rhombohedral TaNbCN [R3̄m], (112̄0) facet, 4.7 Å film | r2SCAN meta-GGA (remark: doubtful: it includes the strain energy of another functional's geometry) | specific surface energy: 3.00 J/m²
hexagonal BN [P6̄m2], isolated sheet, 1 layer | r2SCAN+rVV10 | IP: 6.04 eV
triclinic Ba₂NaAgCu₂O₄ [P1̄], substitutional Pb on the Cu site (Pb_Cu) (6-fold site), 1 in 6 | GGA-PBE | net spin magnetisation per cell: 1 Bohr magnetons | maximum local spin moment: 0.067 Bohr magnetons
trigonal TlAlPAs [P3m1], (112̄0) facet, 8.2 Å film | WC | IP: 5.10 eV
β-Sn3N4 [P63/m], (10-10) surface, 7.6 Å film | r2SCAN meta-GGA | WF: 6.10 eV
Na2AgIn3S6 [C2/m] | GGA-PBEsol | compression modulus: 60 GPa
orthorhombic TiMo [Cmmm] | r2SCAN meta-GGA | mean density of states in a window of roughly ±0.2 eV centred on EF: 1.091 states/eV per atom | mean magnitude of the group velocity on the Fermi surface: 4.744 10⁵ m/s
HfZrSnS₆, isolated sheet | GGA-PBE | average in-plane Young's modulus Y2D: 62.17 N/m
rhombohedral ordered Ga₀.₅Al₀.₅N [R3m] | HSE06+D3(BJ) | calculated maximum bandgap in the neighbourhood of the Fermi energy: 3.884 eV | calculated gap between the highest occupied and lowest unoccupied levels: 3.884 eV
orthorhombic CsPbBr₃ [Pnma], (010) facet, 4.7 Å film | PBEsol+D3 | calculated band gap: 3.87 eV
rhombohedral ordered GaTe₀.₅Se₀.₅ [R3m], isolated sheet, 1 layer | SCAN | calculated band gap: 1.53 eV; vs experiment: GaTe0.5Se0.5 (alloy, monoclinic, C2/m): band gap 1.8 eV (nanostructure, photoluminescence)
TaNb, (010) film, about 14 Å thick ({110} on the underlying cubic axes), with Ti for the outermost Nb | GGA-PBEsol | mean nearest-neighbour distance: 2.760 Å | vertical distance between the top and bottom atoms: 11.36 Å | shortest interatomic distance between a substituted site and the remainder of the film: 2.732 Å
tetragonal Cs₂NiO₂ [I4/mmm], substitutional Pt on the Ni site (Pt_Ni), 1 in 5 | GGA-PBEsol | calculated maximum bandgap in the neighbourhood of the Fermi energy: 0.954 eV | calculated gap between the highest occupied and lowest unoccupied levels: 0.954 eV
SiO2 [Cc], (010) surface, 4.4 Å film | BLYP+D3(BJ) (remark: doubtful: it includes the strain energy of another functional's geometry) | specific surface energy: 0.80 J/m²; vs experiment: SiO2 (phase not stated): mean surface energy 0.2577 J/m² (powder, filler surface in air, sum of dispersion and polar components, gravimetric wetting measurement)
monoclinic TiGeSi [C2/c], neutral Ge on the Ti site (Ge_Ti), 36-atom cell | GGA-PBE | average outward breathing displacement of the defect's nearest neighbours: 0.088 Å | largest host-atom relaxation distance: 0.132 Å
Co4GeSi3 [R3], Ni substituting for Co (next to 6 Co, 1 Ge and 6 Si), 1 in 16 | GGA-PBEsol | lattice constant a: 6.258 Å | unit-cell edge length c: 7.726 Å | average bond length at the dopant site (13 nearest neighbors): 2.546 Å | relative change in mean atomic volume: 0.256 %
rhombohedral ordered Cd₀.₅Hg₀.₅Se₀.₅Te₀.₅ [R3m], substitutional Bi on the Se site (Bi_Se), 1 in 7 | SevenNet-l3i5 (machine-learned potential) | energy of substitution: 1.31 eV
trigonal ordered Sn₀.₃₇₅Ge₀.₆₂₅ [P3m1] | GGA-PBEsol | lattice constant a: 4.245 Å | unit-cell edge length c: 13.90 Å
trigonal Ga₄Al₂N₅P [P3m1], neutral N vacancy (V_N) (site 5 of 5), 36-atom cell | GGA-PBE | mean density of states in a window of roughly ±0.4 eV centred on EF: 0.150 states/eV per atom
Rh2O3(III)-type In₂O₃, substitutional Sn on the In site (Sn_In) (site 1 of 2), 1 in 16 | GGA-PBE | lattice constant a: 5.591 Å | b-axis lattice constant: 5.789 Å | unit-cell edge length c: 16.21 Å | average bond length at the dopant site (6 nearest neighbors): 2.132 Å | relative change in mean atomic volume: 0.701 %
monoclinic MgCd₂Zn₃O₆ [C2] | PBE+D3(BJ) | polycrystalline shear wave velocity: 2.218 km s⁻¹ | elastic Debye temperature θD: 313.9 K
columbite TiO₂, (001) facet, 12.2 Å film | DFT-LDA | calculated band gap: 2.41 eV; vs experiment: TiO2 (Pbcn): band gap 3.18 eV (powder, nanostructure, valence-loss EELS and UV-VIS diffuse reflectance)
MoWSe6 [P4cc] | GFN1-xTB (tight binding) (remark: doubtful: the cell and its end members may not have kept one structure) | mixing enthalpy with respect to P4/ncc WSe₃ and P4/ncc MoSe₃: -4.742 meV/atom
ordered CrOBr₀.₅Cl₀.₅, isolated sheet | HSEsol | calculated band gap: 3.10 eV